Co₂Sn₃ [P6₃/mmc, #194] by MACE-MPA-0 (machine-learned potential) => atomic volume 19 Å³ per atom
BaAg3Sb2 [C2/m] by MACE-MPA-0 (machine-learned potential) => atomic volume 27 Å³ per atom
AlSiO3 [P-31m] by LAK => atomic volume 11 Å³ per atom
ZrNiBi [F-43m] by r2SCAN+rVV10 => atomic volume 20 Å³ per atom
CoTi₂Si₂ [P4/mbm, #127] by PET-OMat-S (machine-learned potential) => atomic volume 14 Å³ per atom
Hf₂ZrNi₃PdAs₄ [Cm, #8] by HSE06 hybrid DFT => atomic volume 18 Å³ per atom
Sc₅CuSe₆S₂ [R3m, #160] by HSE06 hybrid DFT => atomic volume 24 Å³ per atom
MoO₂ [Fm3̄m, #225] by r2SCAN meta-GGA => atomic volume 10 Å³ per atom [lab value: MoO2 (P21/c): volume 10.96 Å³/atom (diffraction)]